DFT results

When InAlN2 [P3m1] (+2.4% shear strain between [1-100] and [0001]) is calculated with PET-MAD-S 1.6 (machine-learned potential), the energy relative to the unstrained cell is 1.418 meV/atom and the shear stress is 1.523 GPa.
We ran PBEsol+D3(BJ) on zinc-blende GaAs [F-43m] (-1.5% biaxial strain in the (110) plane) and found that its energy relative to the unstrained cell is 5.399 meV/atom and its mean in-plane stress, positive in tension is -2.502 GPa.
When ordered Al0.25Ga0.75P [P-43m] (cell parameters taken from AlIn3P4) is calculated with PBEsol, the hole mass (harmonic mean over directions) is 0.139 m_e.
We ran PW91 on AlNO4 [P3121] (remark: doubtful: it includes the strain energy of another functional's geometry) and found that its formation energy is -0.96 eV/atom.
When NiAg [R-3m] is calculated with LDA, the volume is 13.2 Å³/atom.
When InFeNP [Pmm2] (+1.5% biaxial strain in the (001) plane) is calculated with PET-OMAD-S (machine-learned potential), the energy relative to the unstrained cell is 4.412 meV/atom and the mean in-plane stress, positive in tension is 3.075 GPa.
We ran LDA on Ga2SeS [P-6m2] and found that its electron effective mass is 0.15 m_e.
When Ba2ZnMoO6 [Fm-3m] (at 16 GPa) is calculated with r2SCAN, the volume is 12.2 Å³/atom.
We ran optB88-vdW on BaSi [Cmcm] (remark: doubtful: it includes the strain energy of another functional's geometry) and found that its formation energy is -0.50 eV/atom. Experiment gives BaSi (Cmcm) a formation enthalpy of -0.5193 eV/atom (powder, Knudsen effusion vapour pressures).
When Mn2CoNi [P4/mmm] is calculated with MACE-MPA-0 (machine-learned potential), the elastic constant C44 is 127.4 GPa, the Poisson's ratio (Hill average) is 0.281, the longitudinal speed of sound in a polycrystal is 5.941 km/s, the transverse speed of sound in a polycrystal is 3.280 km/s and the elastic Debye temperature is 471.8 K.
When ordered Ga0.5Al0.5As [Cm] ([100] axis strained uniaxially by -1.6%) is calculated with HSE06@PBE, the calculated smallest direct gap is 1.834 eV.
We ran LDA on ScGe2SbTe5 [P3m1] (remark: doubtful: the k-points may have missed a band edge, or a crossing of bands) and found that its electron effective mass is 0.59 m_e.
We ran PBEsol on CdHgSSe [P3m1] and found that its formation energy is -0.37 eV/atom.
We ran PBE on LiBSe2 [P3m1] and found that its lowest optical phonon at the zone centre (negative if imaginary) is 61.75 cm⁻¹.
When LiCaCu4 [Cmmm] is calculated with MACE-MPA-0 (machine-learned potential), the bulk modulus is 55 GPa.
When GePSe3 [P21/c] is calculated with PBEsol (remark: doubtful: it includes the strain energy of another functional's geometry), the formation energy is -0.12 eV/atom.
When WSnSi [Cm] is calculated with revTPSS (remark: doubtful: it includes the strain energy of another functional's geometry), the formation energy is 0.01 eV/atom.
We ran PBE on ordered Cd0.5Zn0.5Te [P-4m2] ([001] axis strained uniaxially by +0.8%) (remark: doubtful) and found that its mean electronic relative permittivity is 9.672 and its long-wavelength refractive index (mean over directions) is 3.110.
When ordered ZnS0.5Te0.5 [P3m1] ((11-20) in-plane biaxial strain of -1.5%) is calculated with PBEsol, the energy relative to the unstrained cell is 3.930 meV/atom and the mean in-plane stress, positive in tension is -1.678 GPa.
We ran SevenNet-0 (machine-learned potential) on ordered NiSi0.5Ge0.5 [Pmc21] and found that its lowest optical phonon at the zone centre (negative if imaginary) is 89.62 cm⁻¹.
We ran LDA on MnS [P63/mmc] (remark: not the ground state) and found that its volume is 12.0 Å³/atom. Experimentally, MnS (F-43m) has a volume of 21.95 Å³/atom (diffraction).
When antifluorite K2Te is calculated with AM05, the volume is 45.7 Å³/atom. Experiment gives it a volume of 45.15 Å³/atom (diffraction).
When ordered PtGe0.5Si0.5 [P4/mmm] (at 8 GPa) is calculated with PBE (remark: doubtful), the lattice constant c is 6.778 Å.
We ran revPBE+D3 on Ga2TeSe [R3m] (remark: without LO-TO splitting) and found that its highest zone-center phonon is 292 cm-1.